Calculated properties

Zr5Se8Te2 (space group P3m1), -3% biaxial strain in the (0001) plane | optB88-vdW | density of states within about 0.4 eV of the Fermi level 0.230 states/eV per atom
AgLa₄S₇ (space group C2/m), ε_biax = -1.2% in the (010) plane | HSE06 (remark: doubtful: a missing or small moment may come from starting with too little spin, or none) | density of states within about 0.4 eV of the Fermi level 0.034 states/eV per atom
Hf₁₃Ba₂O₂₂ (space group Cmce) | LDA | density of states within about 0.4 eV of the Fermi level 0.284 states/eV per atom
NiSr₃Sb₂O₉ (space group P3̄m1) | PBEsol | density of states within about 0.4 eV of the Fermi level 0.282 states/eV per atom | spin polarisation near the Fermi level -53.54 % | largest spin moment on one atom 1.542 μB
Cu4S (space group P-421c) | AM05 | density of states within about 0.4 eV of the Fermi level 0.229 states/eV per atom
La2Pd (space group Pnma) | mBEEF | density of states within about 0.4 eV of the Fermi level 0.999 states/eV per atom
Ga₁₂AuPtSr₂ (space group I4/mmm), ε_biax = +2% in the (100) plane | r2SCAN | density of states within about 0.4 eV of the Fermi level 0.273 states/eV per atom | energy relative to the unstrained cell 5.588 meV/atom | mean in-plane stress, positive in tension 2.240 GPa
ZnIrFe₂ (space group Cmmm), spin spiral, turn angle 120° | r2SCAN (remark: doubtful: it relaxed to a cell whose proportions differ from the given one's by over 8%) | density of states within about 0.4 eV of the Fermi level 0.800 states/eV per atom | largest spin moment on one atom 3.009 μB | energy relative to the parallel start 145.5 meV per Fe atom
GeFe₂O₄ (space group Fd3̄m), ε_biax = -3% in the (111) plane | PBEsol | density of states within about 0.4 eV of the Fermi level 0.437 states/eV per atom | spin polarisation near the Fermi level -98.85 % | largest spin moment on one atom 3.626 μB | energy relative to the unstrained cell 13.12 meV/atom | mean in-plane stress, positive in tension -6.893 GPa [observed: unstrained GeFe2O4 (Fd-3m): ordered moment = 4.05 μB (for Fe, 1.8 K, neutron powder diffraction)]
Pt₄Nb₃TaSi₄ (space group Pm) | MS0 | density of states within about 0.4 eV of the Fermi level 0.518 states/eV per atom
CoRu₅Nb₂Ta₂ (space group P1̄) | BEEF-vdW | density of states within about 0.4 eV of the Fermi level 0.662 states/eV per atom
Pt₅SSe₈Te (space group P3m1), ε_biax = +1.5% in the (0001) plane | r²SCAN+D3(BJ) | density of states within about 0.4 eV of the Fermi level 0.257 states/eV per atom | energy relative to the unstrained cell 5.016 meV/atom | mean in-plane stress, positive in tension 2.354 GPa
ReWTe₄ (space group Pmmn) | TM | density of states within about 0.4 eV of the Fermi level 0.351 states/eV per atom
Mo₃TiSe₆Te₂ (space group Cm) | r²SCAN+D3(BJ) | density of states within about 0.4 eV of the Fermi level 0.280 states/eV per atom
AlIrTcTa (space group P4/nmm) | MS1 (remark: doubtful) | density of states within about 0.4 eV of the Fermi level 0.234 states/eV per atom
Tl₃Pu (space group Pm3̄m), ε_biax = +4.5% in the (111) plane | r2SCAN | density of states within about 0.4 eV of the Fermi level 1.261 states/eV per atom | largest spin moment on one atom 5.564 μB
WTiS₃Se (space group P3m1), cell parameters taken from NbWS₃Se | optB86b-vdW | density of states within about 0.4 eV of the Fermi level 0.289 states/eV per atom
Mo₃Si₅C₈ (space group P3m1) | HSE06 | density of states within about 0.4 eV of the Fermi level 0.213 states/eV per atom
CoIrAl (space group F-43m), spins parallel | PBEsol | density of states within about 0.4 eV of the Fermi level 0.765 states/eV per atom | spin polarisation near the Fermi level -58.14 % | largest spin moment on one atom 1.764 μB
NiGe2 (space group Cmce), +1.5% shear strain between [100] and [010] | vdW-DF-cx | density of states within about 0.4 eV of the Fermi level 0.369 states/eV per atom
Al₃PtMn₂ (space group Pmmm), ↑↓↑↓ spin order | PBEsol | density of states within about 0.4 eV of the Fermi level 0.570 states/eV per atom | largest spin moment on one atom 1.797 μB | energy relative to the parallel start -29.64 meV per Mn atom
Ga₂Sb₄N₃P₃ (space group P3m1) | HSE06 | density of states within about 0.4 eV of the Fermi level 0.307 states/eV per atom
Y₄AsSb₂Se (space group Imma), Imma-ordered, unlike-pair fraction 62% | LDA | density of states within about 0.4 eV of the Fermi level 0.262 states/eV per atom
Ni₄YB (space group P6/mmm), at 2.5 GPa | PBEsol | density of states within about 0.4 eV of the Fermi level 0.571 states/eV per atom
Zr₂Mo₂S₅Te₃ (space group P3m1) | PBEsol | density of states within about 0.4 eV of the Fermi level 0.420 states/eV per atom
Mo₂VSi₃C₆ (space group P3m1) | r2SCAN | density of states within about 0.4 eV of the Fermi level 0.299 states/eV per atom
Pt₃SnTe₈ (space group P2/m), ε_biax = -3% in the (010) plane | r2SCAN | density of states within about 0.4 eV of the Fermi level 0.324 states/eV per atom | energy relative to the unstrained cell 13.88 meV/atom | mean in-plane stress, positive in tension -2.807 GPa
ordered ZrSe₁.₅Te₀.₅ (space group P6̄m2) | rev-vdW-DF2 | density of states within about 0.4 eV of the Fermi level 0.511 states/eV per atom
BeZrIrAl (space group P-42m) | r2SCAN | density of states within about 0.4 eV of the Fermi level 0.290 states/eV per atom | energy relative to the F-43m order 117.0 meV/atom
Ti₆Co₅ (space group Immm) | PBEsol | density of states within about 0.4 eV of the Fermi level 1.188 states/eV per atom | shear modulus (Hill average) 51.56 GPa | Young's modulus (Hill average) 140.7 GPa | Poisson's ratio (Hill average) 0.364 | longitudinal speed of sound in a polycrystal 6.052 km/s | transverse speed of sound in a polycrystal 2.799 km/s
CoIn2 (space group Fddd), at 2.5 GPa | vdW-DF-cx | density of states within about 0.4 eV of the Fermi level 0.915 states/eV per atom
VCo2Al (space group P4/mmm) | PBEsol | density of states within about 0.4 eV of the Fermi level 0.864 states/eV per atom | spin polarisation near the Fermi level 46.72 % | largest spin moment on one atom 0.795 μB [observed: VCo2Al (Fm-3m): ordered moment = 0.92 μB (for Co)]